Al2 Cu1 Rh1 [P4mm] was studied in PET-OMat-S (machine-learned potential) (remark: without LO-TO splitting), where its highest optical phonon frequency at Γ equals 341 cm^-1.
TiSbSe2Te2 [Pm] was studied in MACE-MPA-0 (machine-learned potential) (remark: without LO-TO splitting), where its highest optical phonon frequency at Γ equals 236 cm^-1.
Within DFT (LDA), beta-SiC (+2.4% uniaxial strain along [001]) (remark: without LO-TO splitting) is found to have a highest optical phonon frequency at Γ of 791 cm^-1. In experiments on unstrained SiC (3C (zinc blende), F-43m), the highest zone-centre phonon is 797.5 cm⁻¹ (292 K, FTIR reflectance).
SbTaS4 [P-6m2] was studied in rVV10 (remark: without LO-TO splitting), where its highest optical phonon frequency at Γ equals 370 cm^-1.
Within DFT-PBEsol, ZnAl2O4 spinel (remark: without LO-TO splitting) is found to have a highest optical phonon frequency at Γ of 755 cm^-1. In the lab, it shows a highest zone-centre phonon of 758 cm⁻¹ (single crystal, Raman).
Within Tersoff (force field), Ge2 Si1 [Imm2] (at 8 GPa) (remark: without LO-TO splitting) is found to have a highest optical phonon frequency at Γ of 492 cm^-1.
Within PET-OMat-S (machine-learned potential), Hf4BNS2 [P-3m1] (remark: without LO-TO splitting) is found to have a highest optical phonon frequency at Γ of 597 cm^-1.
Mo1 Nb1 [Cmmm] was studied in DFT-PBE (remark: without LO-TO splitting), where its highest optical phonon frequency at Γ equals 241 cm^-1.
Within MACE-MPA-0 (machine-learned potential), a two-dimensional (2D) nanosheet of Bi1 Sb1 Se2 Te1 (remark: without LO-TO splitting) is found to have a highest optical phonon frequency at Γ of 195 cm^-1.
Within PET-OMat-S (machine-learned potential), Mo3Ti [Pm-3n] (remark: without LO-TO splitting) is found to have a highest optical phonon frequency at Γ of 265 cm^-1.
Within DFT-PBEsol, InGa2P3 [P3m1] (+1% biaxial strain in the (0001) plane) (remark: without LO-TO splitting) is found to have a highest optical phonon frequency at Γ of 365 cm^-1.
Within MACE-MPA-0 (machine-learned potential), As1 Ca2 Cl3 P2 Si2 [Cm] (remark: without LO-TO splitting) is found to have a highest optical phonon frequency at Γ of 435 cm^-1.
Sc3C2Br [P-3m1] was studied in SevenNet-0 (machine-learned potential) (remark: without LO-TO splitting), where its highest optical phonon frequency at Γ equals 554 cm^-1.
Within SevenNet-l3i5 (machine-learned potential), Ga1 O3 Sc1 [R32] (+1.2% biaxial strain in the (0001) plane) (remark: without LO-TO splitting) is found to have a highest optical phonon frequency at Γ of 616 cm^-1.
Within SevenNet-l3i5 (machine-learned potential), hcp Co [P63/mmc] (-4.5% biaxial strain in the (0001) plane) (remark: without LO-TO splitting) is found to have a highest optical phonon frequency at Γ of 288 cm^-1.
Al3InN4 [P-43m] was studied in PET-MAD-S 1.6 (machine-learned potential) (remark: without LO-TO splitting), where its highest optical phonon frequency at Γ equals 705 cm^-1.
Within DFT-PBEsol, In2PAs [P-4m2] (+3% uniaxial strain along [001]) (remark: without LO-TO splitting) is found to have a highest optical phonon frequency at Γ of 289 cm^-1.
cotunnite HfO2 (at 3 GPa) was studied in DFT-PBE (remark: without LO-TO splitting), where its highest optical phonon frequency at Γ equals 690 cm^-1. In the lab, HfO2 (P21/c) at ambient pressure shows a highest zone-centre phonon of 773 cm⁻¹ (Raman scattering).
Bi3 N5 [Imm2] was studied in PET-OMat-S (machine-learned potential) (remark: without LO-TO splitting), where its highest optical phonon frequency at Γ equals 557 cm^-1.
cubic BP was studied in DFT (LDA) (remark: without LO-TO splitting), where its highest optical phonon frequency at Γ equals 827 cm^-1. Experimentally, it has a highest zone-centre phonon of 794 cm⁻¹ (zinc blende, 300 K, Raman scattering).
As2 B4 Ga1 N3 [Cm] was studied in PET-OMAD-S+D3(BJ) (machine-learned potential) (remark: without LO-TO splitting), where its highest optical phonon frequency at Γ equals 1306 cm^-1.
rock-salt VC [Fm-3m] (at 15 GPa) was studied in DFT (LDA) (remark: without LO-TO splitting), where its highest optical phonon frequency at Γ equals 622 cm^-1.
Within DFT-PBEsol, Hg2 Th1 [P63/mmc] (-3.6% biaxial strain in the (10-10) plane, other dimensions held) (remark: without LO-TO splitting) is found to have a highest optical phonon frequency at Γ of 154 cm^-1.
GaAl3As4 [Amm2] (-1.2% biaxial strain in the (100) plane) was studied in GFN1-xTB (tight binding) (remark: without LO-TO splitting), where its highest optical phonon frequency at Γ equals 351 cm^-1.
Within SevenNet-0 (machine-learned potential), NaLaHfPbO6 [F-43m] (remark: without LO-TO splitting) is found to have a highest optical phonon frequency at Γ of 838 cm^-1.
Within DFT-PBEsol, BaAlGe [P-6m2] (+1.5% biaxial strain in the (0001) plane) (remark: without LO-TO splitting) is found to have a highest optical phonon frequency at Γ of 322 cm^-1.
Within DFT-r2SCAN, ordered In0.75Ga0.25Sb0.25P0.75 [R3m] (-1% biaxial strain in the (0001) plane) (remark: without LO-TO splitting) is found to have a highest optical phonon frequency at Γ of 316 cm^-1.
Within MACE-MPA-0+D3(BJ) (machine-learned potential), Mg3Zn4O7 [Imm2] (remark: without LO-TO splitting) is found to have a highest optical phonon frequency at Γ of 589 cm^-1.
Within SevenNet-l3i5 (machine-learned potential), SnSi5Ge6 [C2] (remark: without LO-TO splitting) is found to have a highest optical phonon frequency at Γ of 348 cm^-1.
Within PBE+D3(BJ), In1 Te1 [P63/mmc] (-3.6% biaxial strain in the (0001) plane, other dimensions held) (remark: without LO-TO splitting) is found to have a highest optical phonon frequency at Γ of 216 cm^-1.
Within DFT-PBE, NaCl-type HfC (remark: without LO-TO splitting) is found to have a highest optical phonon frequency at Γ of 426 cm^-1.
Within MACE-MPA-0 (machine-learned potential), cubic Laves phase ZrV2 (+2.4% biaxial strain in the (001) plane, other dimensions held) (remark: without LO-TO splitting) is found to have a highest optical phonon frequency at Γ of 127 cm^-1.